DFT results

monoclinic Pb3Ag7 (C2/m) / HSE06 / volume per atom 21.1 Å3/atom
Th2NAsO (P1) / r²SCAN+rVV10 / volume per atom 19.8 Å3/atom
trigonal Pb2SrTe3 (P-3m1) / GLLB-SC / hole effective mass (harmonic mean over directions) 0.318 m_0
omega-phase Ti / r2SCAN / single-crystal elastic constant C13 52.41 GPa / single-crystal elastic constant C33 270.6 GPa / single-crystal elastic constant C44 64.55 GPa / Poisson's ratio νH in the Hill approximation 0.251 / polycrystalline longitudinal elastic wave velocity vl 6.753 km s⁻¹ / aggregate shear-wave velocity VS 3.894 km s⁻¹; vs experimental value: C13 = 60.8 GPa (300 K, measured polycrystal stiffness), C33 = 228.4 GPa (300 K, measured polycrystal stiffness), C44 = 70.5 GPa (300 K, measured polycrystal stiffness); Ti (P63/mmc): Poisson's ratio = 0.32 (commercially pure); Ti (hcp, P63/mmc): transverse speed of sound = 3092 m/s, or 3.092 km/s (polycrystal); Ti (phase not stated): longitudinal speed of sound = 6070 m/s (polycrystal, 293 K, isotropic, unbounded solid)
monoclinic C10H4F3NO2S (P21/c), under 2 GPa / LAK (remark: doubtful) / hole effective mass (harmonic mean over directions) 4.099 m_0
orthorhombic HgAg2Yb3Ge3 (Amm2) / HSE12s / density of electronic states g(E) within roughly 0.4 eV on either side of the Fermi level 0.461 states/eV per atom
CdZnSiO4 (P2/m) / MACE-MPA-0 (machine-learned potential) / volume per atom 10.4 Å3/atom
trigonal Sn2TeO6 (P-31m) / TASK / calculated lowest direct band-gap energy E_dir 2.834 eV
monoclinic Na6AsPS8 (Pm), uniaxial [001] strain of +2% / PBE0 / calculated lowest direct band-gap energy E_dir 4.143 eV
tetragonal MnBaSb2 (P4/nmm) / HSE06 (remark: doubtful: it includes the strain energy of another functional's geometry) / E_form -0.82 eV atom⁻¹
trigonal Sn3Au3AgIn2 (P3m1) / r²SCAN+rVV10 / volume per atom 23.2 Å3/atom
tetragonal Hg4BeSe5 (I-4), biaxial ε∥ = +0.8%, (100) plane / PBEsol / volume per atom 26.1 Å3/atom
orthorhombic ZrCuNaSe3 (Cmcm) / PBEsol / E_form -1.07 eV atom⁻¹
In2B2NAs3 (Amm2), at 6 GPa / MVS (remark: doubtful) / density of electronic states g(E) within roughly 0.2 eV on either side of the Fermi level 0.341 states/eV per atom
trigonal CuBaTeO6 (P-31c) / MACE-MPA-0 (machine-learned potential) / volume per atom 15.3 Å3/atom
Sc2InGaO6 (R3) / MACE-MPA-0 (machine-learned potential) / single-crystal elastic constant C44 70.77 GPa / Poisson's ratio νH in the Hill approximation 0.309 / polycrystalline longitudinal elastic wave velocity vl 7.109 km s⁻¹ / aggregate shear-wave velocity VS 3.734 km s⁻¹ / elastic-constant Debye temperature TD 545.9 K
tetragonal PtFe4 (I4/m), ferromagnetic alignment / PBEsol / volume per atom 12.1 Å3/atom
tetragonal Ni3CuBa2P8 (P-4m2), uniaxial [110] strain of -3.6% / GAM / volume per atom 17.5 Å3/atom
orthorhombic SnCr2Nb6 (Imm2), biaxial ε∥ = -3%, (001) plane / PBEsol / density of electronic states g(E) within roughly 0.2 eV on either side of the Fermi level 1.004 states/eV per atom / strain energy 24.73 meV/atom / mean in-plane stress (negative in compression) -7.993 GPa
hexagonal Pd6TiY2 (P6/mmm) / r2SCAN (remark: doubtful) / density of electronic states g(E) within roughly 0.2 eV on either side of the Fermi level 0.703 states/eV per atom / max. atomic spin moment ms 0.763 μ_B
orthorhombic HgZnCd2Te4 (Pmm2) / MACE-MPA-0 (machine-learned potential) / B0 37 GPa
tetragonal Al2CoFe (I41/amd) / MACE-MPA-0 (machine-learned potential) / aggregate shear-wave velocity VS 4.377 km s⁻¹ / elastic-constant Debye temperature TD 637.8 K
anatase TiO2 / HSE06 / volume per atom 11.3 Å3/atom; vs experimental value: volume = 11.36 Å³/atom (diffraction)
monoclinic ZrHfMg2Sb4 (P2/m) / PET-MAD-S 1.6 (machine-learned potential) / lowest Γ-point phonon frequency excluding acoustic modes (imaginary reported as negative) -29.06 cm⁻¹